Calculated properties

AuAs2P (space group I-42d, No. 122)
functional: r2SCAN+rVV10
magnetization M: 0.0 μ_B/atom

Tl4SnS3 (space group P2_1/c, No. 14)
functional: r2SCAN+rVV10
volume: 28 Å³ per atom
experiment: Tl4SnS3 (P4/ncc): volume 27.26 Å³/atom (diffraction)

Nb2MoO6 (space group P-42_1m, No. 113)
functional: r2SCAN
maximum local magnetic moment: 0.99 μB
magnetic polarization J: 0.00 T
lowest energy among non-FM spin configurations, referenced to FM: -39 meV per magnetic atom

CoGaNbO6 (space group P2/c, No. 13)
functional: r2SCAN+U
volume: 11 Å³ per atom

NaLiCdGe (space group Pnma, No. 62)
functional: r2SCAN
magnetization M: 0.0 μ_B/atom

Sr2LuMn2FeO9 (space group P-3c1, No. 165)
functional: r2SCAN+U
volume: 11 Å³ per atom

Zr2WN4 (space group Fd-3m)
functional: r2SCAN
magnetization M: 0.0 μ_B/atom

Ag2Se (space group C2/m, No. 12), ISPIN = 1
functional: HSE06
E_form: -0.2 eV/atom
experiment: Ag2Se (P212121): formation enthalpy -9 kcal/mol (298 K)

Cr2GeC MAX phase (space group P6_3/mmc, No. 194)
functional: r2SCAN
bulk modulus: 95 GPa
experiment: bulk modulus 169 GPa (powder, synchrotron XRD in a diamond anvil cell to 48 GPa)

Sr2Al2O5 (space group Pca2_1, No. 29)
functional: r2SCAN
magnetization M: 0.0 μ_B/atom

ReMnGe2 (space group Pmc2_1, No. 26)
functional: r2SCAN
E_form: 0.0 eV/atom

SnIrO4 (space group P2_1/c, No. 14)
functional: r2SCAN+rVV10
maximum local magnetic moment: 0.21 μB
magnetic polarization J: 0.00 T
abs(P(EF)): 0.00 %
lowest energy among non-FM spin configurations, referenced to FM: -5 meV per magnetic atom